{"formula": "ZnCdC2N4", "sg": "R-3m", "case": "1 + 1 superlattice", "xc": "PBEsol", "C44 [GPa]": 10.67, "median optical transition energy [eV]": 6.532, "VRH Poisson's ratio": 0.397, "longitudinal sound velocity v_l (polycrystalline) [km s⁻¹]": 5.556, "transverse elastic wave velocity in the polycrystal [km s⁻¹]": 2.292, "Debye temperature Θ_D from the average sound velocity [K]": 339.3}
{"formula": "InHg₂LiS₄", "sg": "I-4", "xc": "MACE-MPA-0 (machine-learned potential)", "C44 [GPa]": 26.62, "max. Γ phonon freq. (computed cell) [cm⁻¹]": 354.6, "VRH Poisson's ratio": 0.319, "longitudinal sound velocity v_l (polycrystalline) [km s⁻¹]": 3.410, "transverse elastic wave velocity in the polycrystal [km s⁻¹]": 1.758, "Debye temperature Θ_D from the average sound velocity [K]": 200.2}
{"formula": "wurtzite zinc oxide", "sg": "P6₃mc", "xc": "LDA", "C44 [GPa]": 35.52, "VRH Poisson's ratio": 0.383, "longitudinal sound velocity v_l (polycrystalline) [km s⁻¹]": 6.007, "transverse elastic wave velocity in the polycrystal [km s⁻¹]": 2.620, "Debye temperature Θ_D from the average sound velocity [K]": 390.1, "experimental value": "C44 42.47 GPa (single crystal, 300 K), Poisson's ratio 0.357 (wurtzite, single crystal, 293 K, Hill average from single-crystal constants, ultrasonic pulse), longitudinal speed of sound 6350 m/s, transverse speed of sound 2945 m/s, or 2.945 km/s (single crystal, thickness shear mode), Debye temperature 416 K (wurtzite, calorimetric, low-temperature limit)"}
{"formula": "TaCo2Al", "sg": "Fm-3m", "xc": "r²SCAN", "C44 [GPa]": 147.1, "maximum local spin moment [μB]": 1.169, "VRH Poisson's ratio": 0.262, "longitudinal sound velocity v_l (polycrystalline) [km s⁻¹]": 6.001, "transverse elastic wave velocity in the polycrystal [km s⁻¹]": 3.407, "Debye temperature Θ_D from the average sound velocity [K]": 479.9, "experimental value": "ordered moment 0.75 μB (for Co)"}
{"formula": "BiInTeSe", "sg": "R-3m", "case": "superlattice, 2/2 stacking", "xc": "r²SCAN", "C44 [GPa]": 33.40, "VRH Poisson's ratio": 0.243, "longitudinal sound velocity v_l (polycrystalline) [km s⁻¹]": 2.999, "transverse elastic wave velocity in the polycrystal [km s⁻¹]": 1.747, "Debye temperature Θ_D from the average sound velocity [K]": 183.5}
{"formula": "Au₂KFrTe₂", "sg": "P-3m1", "xc": "PET-MAD-S 1.6 (machine-learned potential)", "C44 [GPa]": 10.53, "max. Γ phonon freq. (computed cell) [cm⁻¹]": 110.0, "VRH Poisson's ratio": 0.316, "longitudinal sound velocity v_l (polycrystalline) [km s⁻¹]": 2.631, "transverse elastic wave velocity in the polycrystal [km s⁻¹]": 1.365, "Debye temperature Θ_D from the average sound velocity [K]": 139.8}
{"formula": "InAu₃Cu₃Ag", "sg": "P-6m2", "case": "superlattice, 1/1 stacking", "xc": "PET-MAD-S 1.6 (machine-learned potential)", "C44 [GPa]": 29.40, "max. Γ phonon freq. (computed cell) [cm⁻¹]": 178.9, "VRH Poisson's ratio": 0.426, "longitudinal sound velocity v_l (polycrystalline) [km s⁻¹]": 3.218, "transverse elastic wave velocity in the polycrystal [km s⁻¹]": 1.157, "Debye temperature Θ_D from the average sound velocity [K]": 155.4}
{"formula": "Sn2Pb2SSeTe2", "sg": "R-3m", "case": "4 + 4 superlattice", "xc": "PET-MAD-S 1.6 (machine-learned potential)", "C44 [GPa]": 36.73, "VRH Poisson's ratio": 0.276, "longitudinal sound velocity v_l (polycrystalline) [km s⁻¹]": 3.274, "transverse elastic wave velocity in the polycrystal [km s⁻¹]": 1.821, "Debye temperature Θ_D from the average sound velocity [K]": 193.5}
{"formula": "Ti2Ta2GeSi", "sg": "P4mm", "xc": "SevenNet-l3i5 (machine-learned potential)", "C44 [GPa]": 89.31, "VRH Poisson's ratio": 0.346}
{"formula": "Zn2Cd2SeTe3", "sg": "R3m", "case": "2 + 2 superlattice", "xc": "Stillinger-Weber (force field)", "C44 [GPa]": 20.87, "max. Γ phonon freq. (computed cell) [cm⁻¹]": 292.5, "VRH Poisson's ratio": 0.303, "longitudinal sound velocity v_l (polycrystalline) [km s⁻¹]": 3.761, "transverse elastic wave velocity in the polycrystal [km s⁻¹]": 1.999, "Debye temperature Θ_D from the average sound velocity [K]": 215.1}
{"formula": "Cd₅ZnSe₂Te₄", "sg": "P3m1", "xc": "Stillinger-Weber (force field)", "C44 [GPa]": 21.56, "max. Γ phonon freq. (computed cell) [cm⁻¹]": 287.0, "VRH Poisson's ratio": 0.291, "longitudinal sound velocity v_l (polycrystalline) [km s⁻¹]": 3.706, "transverse elastic wave velocity in the polycrystal [km s⁻¹]": 2.011, "Debye temperature Θ_D from the average sound velocity [K]": 213.0}
{"formula": "LuKF4", "sg": "P4/mmm", "xc": "SevenNet-l3i5 (machine-learned potential)", "C44 [GPa]": 25.32, "max. Γ phonon freq. (computed cell) [cm⁻¹]": 423.7, "VRH Poisson's ratio": 0.267, "longitudinal sound velocity v_l (polycrystalline) [km s⁻¹]": 4.709, "transverse elastic wave velocity in the polycrystal [km s⁻¹]": 2.654, "Debye temperature Θ_D from the average sound velocity [K]": 356.9}